DFT results

1. tetragonal CaMgCoGa2 (space group P4/mmm): PBEsol+SOC average DOS within approximately ±0.2 eV of the Fermi level 0.749 states/eV per atom, largest local spin magnetic moment μ_spin 0.137 μ_B, largest orbital moment magnitude on any atom 0.009 μ_B
2. orthorhombic Ta2RhPt (space group Cmmm): GGA-PBEsol ΔH_f -0.57 eV atom⁻¹
3. orthorhombic ScInSi2O7 (space group Imma), -2% (001) biaxial strain: HSE12s calculated bandgap 5.11 eV
4. TiCr2AlC2 (space group P63/mmc): LDA magnetic moment 0.00 Bohr magnetons per atom
5. triclinic C6H4BrPO2 (space group P1), P = 2 GPa: PBEsol+D3(BJ) electron effective mass 1.43 m_0
6. In6Al2Sb3As5 (space group R3m): GGA-PBEsol volume per atom 29.2 Å³ per atom
7. cubic ScPdLiAl (space group F-43m), with the lattice vectors of ScNiLiAl: r²SCAN stiffness matrix element C44 79.85 GPa, polycrystalline Poisson's ratio ν (Hill average) 0.308, longitudinal wave velocity of the polycrystalline aggregate 6.504 km s⁻¹, isotropic aggregate V_S 3.425 km s⁻¹, elastic-constant Debye temperature T_D 467.1 K
8. tetragonal MnCo3Fe2Ni2 (space group P-4m2): HSE12s (remark: not the ground state) magnetic moment 2.08 Bohr magnetons per atom
9. Sc2H2FBr3 (space group P3m1): LDA (VWN) calculated bandgap 2.79 eV
10. C20Cl14N4 (space group P-1), at 3 GPa: r2SCAN+D3(BJ)-ATM volume per atom 14.7 Å³ per atom
11. Zn3FeS4 (space group I-42m): GGA-PBEsol stiffness matrix element C13 66.22 GPa, stiffness matrix element C33 101.6 GPa, stiffness matrix element C44 44.02 GPa, largest local spin magnetic moment μ_spin 3.152 μ_B, polycrystalline Poisson's ratio ν (Hill average) 0.326, longitudinal wave velocity of the polycrystalline aggregate 5.366 km s⁻¹
12. monoclinic C5H7N3O3 (space group P2_1/c), P = 6 GPa: SevenNet-0+D3(BJ) (machine-learned potential) volume per atom 7.4 Å³ per atom; vs experiment: C5H7N3O3 (P21/c) at ambient pressure: volume = 9.69 Å³/atom (200 K, diffraction)
13. orthorhombic ordered In0.25Sc0.75N (space group Imm2): revTPSS hole conductivity effective mass (directional harmonic mean) 0.431 m_0
14. rhombohedral ordered Ga0.375Al0.625P0.125As0.875 (space group R3m), P = 3 GPa: HSE calculated smallest direct gap 2.295 eV
15. tetragonal CO2 (space group P4_2/mnm), P = 4 GPa: r2SCAN+D3(BJ) (remark: doubtful: two programs disagree under rVV10) hole conductivity effective mass (directional harmonic mean) 2.127 m_0
16. monoclinic C6Cl2N2S4 (space group P2_1/c), P = 2 GPa: HSE06+D3(BJ) calculated smallest direct gap 1.288 eV, hole conductivity effective mass (directional harmonic mean) 2.810 m_0
17. KNaLiAu3P2 (space group R3m): HSE strong-absorption edge at α = 10 × 10⁴ cm⁻¹ 1.353 eV, optical constant n at 589 nm 3.037, optical constant n at 193 nm 1.349, extinction coefficient at 193 nm 1.436
18. rhombohedral LaCuO3 (space group R-3c), uniaxial strain ∥ [0001]: -3%, transverse dimensions constant: GGA-PBEsol average DOS within approximately ±0.2 eV of the Fermi level 0.262 states/eV per atom, strain energy E_s 10.22 meV atom⁻¹, uniaxial stress σ (positive in tension) -9.486 GPa
19. C5H3At2N (space group Fmm2): HSE06+D3(BJ) calculated smallest direct gap 3.947 eV, hole conductivity effective mass (directional harmonic mean) 0.848 m_0, Hill-averaged shear modulus G_H 5.35 GPa, aggregate Young's modulus Y (VRH) 14.04 GPa, polycrystalline Poisson's ratio ν (Hill average) 0.312
20. orthorhombic KCaSn2O6 (space group Cmmm), with the lattice vectors of KCaNb2O6: r²SCAN average distance from each atom to its closest neighbor 2.125 Å, average of the 6 shortest interatomic distances from the Sn site 2.016 Å
21. trigonal ordered AuCNTe0.5Se0.5 (space group P3m1): HSE calculated smallest direct gap 0.190 eV
22. monoclinic Sn3Pb3STe5 (space group Cm), -2.4% (001) biaxial strain: PET-MAD-S 1.6 (machine-learned potential) volume per atom 32.2 Å³ per atom
23. rhombohedral V4WC4P (space group R-3m): r²SCAN volume per atom 10.2 Å³ per atom
24. tetragonal PtNi2CuRu4 (space group P4mm): GGA-PBEsol volume per atom 12.6 Å³ per atom